{"formula": "pyrite-type silicon diphosphide", "sg": "Pa3̄, cubic", "xc": "r2SCAN", "volume per atom [Å^3/atom]": 15.6, "experimental value": "volume 15.28 Å³/atom (diffraction)"}
{"formula": "Li2Ti3O6", "sg": "I41/amd", "xc": "r2SCAN", "volume per atom [Å^3/atom]": 9.3}
{"formula": "Bi1 Mg3 Sb1", "sg": "R3m, rhombohedral", "xc": "HSE06+D3", "volume per atom [Å^3/atom]": 27.0}
{"formula": "SbBr4", "sg": "P-43m", "xc": "r2SCAN+rVV10", "volume per atom [Å^3/atom]": 33.9}
{"formula": "tricalcium tungstate (Ca₃WO₆)", "sg": "R3̄, rhombohedral", "xc": "r2SCAN+U", "volume per atom [Å^3/atom]": 13.9, "experimental value": "Ca3WO6 (P21/c): volume 12.91 Å³/atom (diffraction)"}
{"formula": "Cl4 In3 Na1", "sg": "R3m, rhombohedral", "xc": "r2SCAN+rVV10", "volume per atom [Å^3/atom]": 27.4}
{"formula": "Cd1 Cl2 O8", "sg": "P3̄, trigonal", "xc": "optB86b-vdW", "volume per atom [Å^3/atom]": 14.3}
{"formula": "Ca3C6P2", "sg": "P-3m1", "xc": "r2SCAN", "volume per atom [Å^3/atom]": 16.3}
{"formula": "C2 Ta1 Zr1", "sg": "R3̄m, rhombohedral", "xc": "r2SCAN", "volume per atom [Å^3/atom]": 12.0}
{"formula": "La1 N2 O4 Sr1 Ta1 Zr1", "sg": "P2₁, monoclinic", "xc": "HSE06", "volume per atom [Å^3/atom]": 13.6}
{"formula": "C6 Mo1 Nb2 Zr3", "sg": "R3m, rhombohedral", "xc": "r2SCAN", "volume per atom [Å^3/atom]": 11.9}
{"formula": "Sc5N4F", "sg": "I4/m", "xc": "r2SCAN", "volume per atom [Å^3/atom]": 11.6}
{"formula": "B9 Os1 Re3 Ru2", "sg": "R3m, rhombohedral", "xc": "r2SCAN", "volume per atom [Å^3/atom]": 9.5}
{"formula": "Ba4 Bi3 O12 Pb1", "sg": "R3̄, rhombohedral", "xc": "r2SCAN+rVV10", "volume per atom [Å^3/atom]": 16.2}
{"formula": "Ge2 I2 O1 Rb4 S7 Sb2", "sg": "P1, triclinic", "xc": "r2SCAN+rVV10", "volume per atom [Å^3/atom]": 30.5}
{"formula": "Mg1 Na1 Rb1 Sb1", "sg": "P4/nmm, tetragonal", "xc": "r2SCAN", "volume per atom [Å^3/atom]": 35.9}